Computed values

AlCuO2 (space group R-3m) | PBEsol | atomic volume: 9.2 Å³/atom; vs experiment: volume 10.04 Å³/atom (diffraction)